First-principles data

compound, space group, lab value, theory, volume [Å³/atom]
Sr2GeO4, Fddd, -, r2SCAN meta-GGA, 16.0
Cu3Se2S, P6_3/mmc, -, r2SCAN+rVV10, 18.4
Al3O4F, Cmcm, -, PBE0, 10.1
GdCu16Cd7InSn7Te24S8, Cm, -, r2SCAN+rVV10, 27.4
Mg4NbV3F16, Immm, -, r2SCAN+U, 12.0
RbSn2As2, P-3m1, -, r2SCAN+rVV10, 30.3
ZnP2, P4_12_12, volume = 19.82 Å³/atom (diffraction), r2SCAN+rVV10, 19.4
KY2PS2, P-3m1, -, r2SCANh, 24.9
Pr2PdTiO7, Imma, -, DFT (PBEsol), 12.7
ordered Sn0.75Si0.25Se, Pmc2_1, -, r2SCAN+rVV10, 25.9
Au2TeBr6, R-3, -, r2SCAN+rVV10, 28.9
Cu7GaAl6O14, C2/m, -, r2SCAN meta-GGA, 10.0
MnIn23As8Se23Br, Cm, -, r2SCAN+rVV10, 29.2
KBaBi(BO3)2, C2/m, -, r2SCAN+rVV10, 14.2
SnWO4, Pnma, SnWO4 (Pnna): volume = 13.65 Å³/atom (diffraction), r2SCAN meta-GGA, 19.5
NaSc5Ir4Au2, P4/mmm, -, DFT (PBEsol), 17.4
Sc4AsTe3, Cmmm, -, r2SCAN+rVV10, 24.0
ordered Cs0.5Li0.5Zn6Al, P-3m1, -, r2SCAN+rVV10, 17.4
KNaBa4As2O, I4/mcm, -, r2SCAN+rVV10, 37.3
MnHfTe, P4/nmm, -, r2SCAN meta-GGA, 23.0
RbNaLiCuTe2, P3m1, -, HSE06+D3, 24.9
Mo3Sb2O14, P-1, -, r2SCAN meta-GGA, 14.0
LiYF4, I41/a, volume = 11.93 Å³/atom (diffraction), r2SCAN+rVV10, 11.8
Ca8W7TeO32, P-4, -, r2SCAN meta-GGA, 13.0